crystal & space group & system & observed & method & remark & result \\
\hline
tetragonal K$_2$PdCl$_4$ (potassium palladium(II) chloride) & P4/mmm, No. 123 & neutral Pd vacancy defect (Vac$_{\mathrm{Pd}}$), supercell of 28 atoms & undoped K2PdCl4 (P4/mmm): optical gap 1.83 eV (single crystal, 8 K, optical absorption) & DFT (PBEsol) & - & calculated widest DOS gap near the Fermi level E$_F$ 2.251 eV; calculated electronic gap between occupied and empty levels 0.000 eV \\
Al2TeSe & R3m & sheet, 3 layers & - & PBE+SOC & doubtful & electron affinity (EA) 3.67 eV \\
tetragonal PbTiO3 & P4mm & neutral Pb vacancy, 30-atom cell, from the pure elements & - & PW91 & doubtful: it includes the strain energy of another functional's geometry & defect formation energy 3.82 eV \\
cubic TiAgCs$_2$F$_6$ & Fm$\bar{3}$m, No. 225 & - & - & DFT (PBE) & - & atomic volume 18.6 A^3/atom \\
zincblende gallium(III) phosphide (1 1 0) & F$\bar{4}$3m, No. 216 & film 15.4 angstroms in thickness & ionisation energy 6.01 eV ((110) face) & PBE+D3(BJ) & - & ionization potential 5.33 eV \\
orthorhombic platinum monosilicide (0 0 1) & Pnma, No. 62 & film 9.0 angstroms in thickness & PtSi (Pnma): work function 5.4 eV (approximate mid-value of reported values) & DFT (PBE) & - & vacuum work function 4.79 eV \\
monoclinic CdZnHg$_4$Te$_6$ & C2, No. 5 & - & - & DFT (PBE) & - & effective mass of electrons 0.35 m0 \\
zincblende SiGe (1 1 0) & - & H-passivated thin film, t = 17.6 Å & - & rSCAN & - & ionization potential 4.61 eV \\